DFT results

## ZrOs (Pm-3m)
MACE-MPA-0 (machine-learned potential) results
volume: 17.8 Å³ per atom
measured: volume = 17.37 Å³/atom (diffraction)

## HfNb2O6 (C222)
PBE results
volume: 23.9 Å³ per atom

## GaAlPSb (Pmm2)
rev-vdW-DF2 results
remark: doubtful: the gap is so narrow that the bands may be crossed or inverted
calculated smallest direct gap: 0.268 eV

## B6N5P (R3), biaxially strained by -3.6% in the (0001) plane
GW (G0W0@PBEsol) results
calculated band gap: 4.32 eV

## cubic La2O3 (Ia-3), biaxially strained by +2.4% in the (111) plane
PBEsol results
volume: 18.4 Å³ per atom
measured: unstrained La2O3 (Ia-3): volume = 18.62 Å³/atom (diffraction)

## antifluorite Mg2Si
WC results
bulk modulus: 56 GPa
measured: bulk modulus = 55 GPa (Voigt average from measured stiffnesses)

## ZnSnO2 (P4mm)
GW (G0W0@PBE) results
calculated band gap: 2.20 eV

## NiPt7Si8 (Pm)
PBEsol results
density of states within about 0.4 eV of the Fermi level: 0.266 states/eV per atom

## HfZrGa6 (I4mm)
PET-OMat-S (machine-learned potential) results
shear modulus (Hill average): 51.32 GPa
Young's modulus (Hill average): 129.9 GPa
elastic constant C11: 158.7 GPa
elastic constant C12: 57.49 GPa
elastic constant C13: 60.15 GPa
elastic constant C33: 160.4 GPa

## SiSn (Imm2)
LAK results
remark: doubtful: it includes the strain energy of another functional's geometry
formation energy: 0.21 eV per atom

## SnSi3Ge4 (Amm2), biaxially strained by -1.2% in the (010) plane
GFN1-xTB (tight binding) results
volume: 23.8 Å³ per atom

## Mg2TiGeO6 (R3), uniaxial [0001] strain of -1%
LDA results
mean transverse strain: 0.212 %

## vacancy-ordered double perovskite Rb2PdI6, uniaxial [111] strain of +1.5%
PET-OMat-S (machine-learned potential) results
energy relative to the unstrained cell: 0.381 meV/atom
uniaxial stress, positive in tension: 0.203 GPa

## α-Ti (P63/mmc)
revPBE results
lowest optical phonon at the zone centre (negative if imaginary): 128.9 cm⁻¹

## Li4Ag2Mn2O7 (C2)
r2SCAN results
largest spin moment on one atom: 3.800 μB

## TiNbRu4IrAl3 (Amm2), biaxially strained by -1.5% in the (100) plane
vdW-DF-cx results
calculated band gap: 0.00 eV